Calculated properties

Formula	Symmetry	System	Method	Remark	Result	experiment
Sn₂Ti₂SSe₇	No. 156	neutral vacant tin site (Va_{Sn}) (site 1 of 2), 36-atom supercell, referenced to the pure elements	vdW-DF-C09	doubtful: it includes the strain energy of another functional's geometry	E_form 3.9 eV	-
Pt₉TiZr₂	No. 164	-	EAM (force field)	-	speed of sound (shear waves, polycrystal) 0.933 km s⁻¹; Θ_D (elastic) 123.9 K	-
Mn₄Sc₄Si₃Ge	No. 6	-	HSE06 hybrid DFT	-	net spin moment 1.3 μB/atom	-
UKF₆(112̄0) surface	No. 148	7.7 Å thin film	DFT (PBEsol)	-	mean distance to the closest neighbouring atom 2.141 Å; film thickness measured between the outermost atomic centers 7.193 Å; minimum atomic pair distance r_min 2.037 Å	-
Ga₄V₂Ca(101) surface	No. 139	12.1 Å thin film	HISS	-	density of electronic states g(E) within roughly 0.2 eV on either side of the Fermi level 0.454 states/eV per atom	-
Sn₂AlLa₉	No. 123	-	r²SCAN+D3(BJ)-ATM	-	density of electronic states g(E) within roughly 0.4 eV on either side of the Fermi level 1.137 states/eV per atom	-
Zr3Ge2	P4/mbm	neutral Zr vacancy (4-fold site), 30-atom cell, Zr-rich	DFT-LDA	doubtful: it includes the strain energy of another functional's geometry	E_form 3.4 eV	-
Cu₂CaSb₂O₄Se₂	No. 2	arsenic-for-selenium substitution (As_{Se}), 1 out of 8	DFT-LDA	doubtful: it includes the strain energy of another functional's geometry	energy of substitution 1.0 eV	-
Pd2Si	P31m	Fe substituting for Pd (11-fold site), 1 in 18	r2SCAN meta-GGA	-	density of electronic states g(E) within roughly 0.4 eV on either side of the Fermi level 0.245 states/eV per atom; spin polarization around the Fermi energy -21.46 %; cell spin magnetic moment 2.476 Bohr magnetons; largest on-site spin moment 2.638 Bohr magnetons	-
PtFe	No. 51	neutral vacant platinum site (Va_{Pt}), Fe-rich limit, 32-atom supercell	DFT (PBEsol)	-	E_form 2.1 eV	-
Sn₂Cu₄Sr(101) surface	No. 140	8.4 Å thin film	rev-vdW-DF2	-	density of electronic states g(E) within roughly 0.2 eV on either side of the Fermi level 0.408 states/eV per atom	-
GeS	No. 186	two-dimensional structure, 3-layer slab	HSE06 hybrid DFT	doubtful	ionization potential 6.6 eV	GeS (orthorhombic layered, Pnma): ionisation energy = 5.74 eV (XPS)
Mg2Sc3Pd4	-	(0001) film, about 9 Å thick (on the ordered crystal's own axes)	HSEsol	-	calculated band gap E_g 0.0 eV	-
RbHS	No. 11	-	GW (G₀W₀@r²SCAN)	-	calculated band gap E_g 5.5 eV	-
B20 TcSi	-	neutral vacant technetium site (Va_{Tc}), 32-atom host supercell	HSE06 hybrid DFT	-	density of electronic states g(E) within roughly 0.4 eV on either side of the Fermi level 0.506 states/eV per atom	-
Rh₃W(101̄1) surface	No. 194	15.9 Å thin film	r²SCAN+SOC	doubtful: it includes the strain energy of another functional's geometry	E_surf 3.1 J/m²	-
WTa₈(100) surface	No. 139	14.7 Å thin film	DFT (PBEsol)	-	density of electronic states g(E) within roughly 0.2 eV on either side of the Fermi level 0.883 states/eV per atom	-
ZnPdSr₂(112̄0) surface	No. 160	4.4 Å thin film	DFT (PBEsol)	-	E_surf 0.6 J/m²	-
Ga₃Co₂V	No. 123	neutral cobalt-on-vanadium antisite (Co_{V}), 24-atom supercell, referenced to the pure elements	r²SCAN+rVV10	doubtful	E_form 0.3 eV	-
ZnHgCd₄S₆	No. 156	neutral interstitial lithium atom (Liᵢ), 36-atom supercell, referenced to the pure elements	MACE-MPA-0 (machine-learned potential)	-	E_form -0.9 eV	-
AuPt₂(0001) surface	No. 164	20.9 Å thin film	r²SCAN+SOC	-	density of electronic states g(E) within roughly 0.2 eV on either side of the Fermi level 0.997 states/eV per atom	-
NiSe	P63/m	(0001) surface, 7.5 Å film	DFT (PBEsol)	-	density of electronic states g(E) within roughly 0.2 eV on either side of the Fermi level 0.805 states/eV per atom	-
Rh₂Ta(001) surface	No. 141	6.0 Å thin film	DFT (PBEsol)	-	work function φ 4.8 eV	-
Sr₂GeO₄	No. 139	neutral native germanium interstitial (Geᵢ), 35-atom host supercell	DFT (PBEsol)	-	maximum host-atom displacement Δr_max 1.509 Å	-
InSnBr3	R-3	-	HSE06 hybrid DFT	-	calculated band gap E_g 2.5 eV	-
Pd₁₂W	No. 204	neutral vacant palladium site (Va_{Pd}), 26-atom host supercell	DFT (PBEsol)	-	density of electronic states g(E) within roughly 0.4 eV on either side of the Fermi level 1.115 states/eV per atom	-
TiCsSeS₂(100) surface	No. 2	10.8 Å thin film	AM05	-	E_vac − E_CBM 3.7 eV	-
Zn₈S₅SeTe₂	No. 156	neutral sulfur-on-tellurium antisite (S_{Te}) (site 1 of 2), 64-atom supercell, referenced to the pure elements	HSE06 hybrid DFT	-	E_form -1.0 eV	-
Sn₄Zn₂Sr₃	-	slab cut parallel to the (110) plane, thickness: approx. 9 Å, indexing: ordered cell, substitution: Ge for outermost Sn	DFT (PBEsol)	-	density of electronic states g(E) within roughly 0.2 eV on either side of the Fermi level 0.426 states/eV per atom	-
1T-TaS₂	-	oxygen-for-sulfur substitution (O_{S}), 5.56% O substitution	r2SCAN meta-GGA	doubtful: the cells may differ in a second way, such as a distortion that only some of them made, so their differences needn't come from the stated change	density of electronic states g(E) within roughly 0.4 eV on either side of the Fermi level 0.376 states/eV per atom	-
SrTaF7	P21/m	(010) surface, 7.2 Å film	HSE06 hybrid DFT	-	calculated band gap E_g 8.1 eV	-
Ga₂CuCaSi	No. 5	-	DFT (PBEsol)	-	calculated band gap E_g 0.0 eV	-